MnP-type RhGe by DFT (r2SCAN) -> atomic volume 15 Å3/atom [experiment: volume 15.01 Å³/atom (diffraction)]